Calculated properties

rVV10 gives ScZn3GaSe6 (R3m) a V/N of 24.6 Å³/atom. PET-OMat-S (machine-learned potential) predicts that ordered Ge0.875Si0.125 (R3m) has a V/N of 23.4 Å³/atom. LDA predicts that CuPt2Y (I4/mmm) has a V/N of 16.1 Å³/atom. HSE06 gives SrGeN2O8 (C2/m) a V/N of 10.7 Å³/atom. r²SCAN predicts that MgHfSiO5 (Cc) (at 12 GPa) has a V/N of 11.1 Å³/atom. HSE06+D3(BJ) gives SiSeSF5 (Cm) a V/N of 15.0 Å³/atom. Experimentally, In2Ge2O7 (C2/m) has a volume of 12.54 Å³/atom (diffraction). r²SCAN predicts that monoclinic indium germanate has a V/N of 13.0 Å³/atom. r²SCAN predicts that InGa3AlN5 (R3m) has a V/N of 12.0 Å³/atom. LDA predicts that Cs2KRbAu2P2 (Pm) (at 4 GPa) has a V/N of 26.3 Å³/atom. CHGNet 0.3.0 (machine-learned potential) predicts that molybdenum trisulfide (Imma) (-1% isotropic strain within the (001) plane) has a V/N of 19.2 Å³/atom. r²SCAN predicts that Hg6CdSe7 (R3m) has a V/N of 29.4 Å³/atom. LDA gives In2SSe2 (I41md) a V/N of 31.9 Å³/atom. r²SCAN+SOC predicts that GaCuRhMg (Pmmm) has a V/N of 13.9 Å³/atom. r²SCAN predicts that Ca3SrN2F2 (R-3m) has a V/N of 16.3 Å³/atom. PBEsol gives ZnPd6Hf (P4/mmm) (-0.75% isotropic strain within the (001) plane) a V/N of 14.8 Å³/atom. vdW-DF-cx gives Co2InGe2 (P-3m1) a V/N of 15.0 Å³/atom.